Computed values

In the lab, unstrained ZnO (P63mc) shows a volume of 11.90 Å³/atom (293 K, diffraction). wurtzite zinc oxide (P63mc) (+1.5% (0001) biaxial strain) was studied in PET-MAD-S 1.6 (machine-learned potential), where its volume equals 12 Å³ per atom.
Within PBEsol, Zr3Al3C5 (P63/mmc) (-1% (0001) biaxial strain) is found to have a volume of 12 Å³ per atom.
Within HSE06, MgIn2SiO6 (P-6m2) is found to have a computed band gap of 1.5 eV.
Within PBE, PdC (Fm-3m) is found to have a volume of 11 Å³ per atom.
Measurements on WP (Pnma) at ambient pressure find a volume of 14.39 Å³/atom (diffraction). WP (P-6m2) (at 2.5 GPa) was studied in PBE, where its volume equals 15 Å³ per atom.
Within PBEsol, ordered Hg0.2Mg0.8Te (I-4) is found to have a hole mass (harmonic mean over directions) of 0.342 m_e.
Within HSEsol, a sheet of SnSSe is found to have a computed smallest direct gap of 1.664 eV.
karrooite (MgTi2O5) (Cmcm) (-2% biaxial strain in the (100) plane) was studied in r²SCAN (remark: doubtful), where its hole mass (harmonic mean over directions) equals 1.013 m_e.
Within r²SCAN, AlTaCSi (R3m) is found to have a volume of 13 Å³ per atom.
TiYSc2O6 (R32) (under an applied pressure of 15 GPa) was studied in mBJ, where its computed band gap equals 2.1 eV.
Pd3Li3Al2 (Pmm2) was studied in PET-OMat-S (machine-learned potential), where its volume equals 14 Å³ per atom.
Within rev-vdW-DF2, Sn2Si4C3Ge3 (P3m1) (ε_[1-100] = -0.8%, uniaxial) is found to have a volume of 17 Å³ per atom.
LiNd2AgSb4 (P-4m2) was studied in PET-OMat-S (machine-learned potential), where its lowest optical phonon at the zone centre (negative if imaginary) equals 48.43 cm⁻¹.
Within PBEsol, orthorhombic perovskite barium zirconium sulfide (+3% biaxial strain parallel to (010), zero out-of-plane strain) is found to have a mean distance to the nearest neighbour of 2.691 Å, a shortest distance from Ba to its first shell of neighbours of 3.219 Å and a longest distance from Ba to its first shell of neighbours of 3.489 Å.
Within PET-OMat-S (machine-learned potential), ScBi2TiO6 (R3) is found to have an elastic constant C44 of 46.28 GPa, a Poisson's ratio (Hill average) of 0.340, a longitudinal speed of sound in a polycrystal of 4.660 km/s, a transverse speed of sound in a polycrystal of 2.292 km/s and an elastic Debye temperature of 323.6 K.
Within MACE-MPA-0 (machine-learned potential), CaIn2C2 (P2/m) is found to have a shear modulus (Hill average) of 26.68 GPa, a Young's modulus (Hill average) of 70.52 GPa, a Poisson's ratio (Hill average) of 0.322, a longitudinal speed of sound in a polycrystal of 4.417 km/s, a transverse speed of sound in a polycrystal of 2.265 km/s and an elastic Debye temperature of 284.2 K.